AlCo3Hf2 [R-3m, No. 166] | MS-B86bl | average volume per atom: 13.8 Å³ per atom
SnPd5As [P4/mmm, No. 123] | r2SCAN | average volume per atom: 16.2 Å³ per atom
ilmenite TiNiO3 [R-3] | HSE06 (remark: not the ground state) | average volume per atom: 10.0 Å³ per atom [measured: volume = 10.11 Å³/atom (diffraction)]
Au2Nb3 [I4/mmm, No. 139], -1.2% (001) biaxial strain | r2SCAN | average volume per atom: 17.5 Å³ per atom [measured: unstrained Au2Nb3 (I4/mmm): volume = 17.34 Å³/atom (diffraction)]
NbWSi4 [P4/nmm, No. 129] | PET-OMat-S (machine-learned potential) | average volume per atom: 14.2 Å³ per atom
ordered In0.25Ga0.25Al0.5P [Amm2, No. 38], +1% (001) biaxial strain | PBEsol | average volume per atom: 21.7 Å³ per atom
CoPtO2 [R-3m, No. 166] | r2SCAN | average volume per atom: 10.2 Å³ per atom
ordered NbSe0.75S0.25 [P-6m2, No. 187], under 5 GPa pressure | HSE12s+SOC | average volume per atom: 16.5 Å³ per atom
CuPt-ordered GaAs0.5Sb0.5 | OFR2 | average volume per atom: 25.3 Å³ per atom
Al3TaZr5C3 [Cm, No. 8] | HSE03 | average volume per atom: 16.6 Å³ per atom
Al2PtV [P4/mmm, No. 123] | PET-OMAD-S (machine-learned potential) | average volume per atom: 14.1 Å³ per atom
AgLiMg2 [Fm-3m, No. 225] | MACE-MPA-0 (machine-learned potential) | average volume per atom: 18.6 Å³ per atom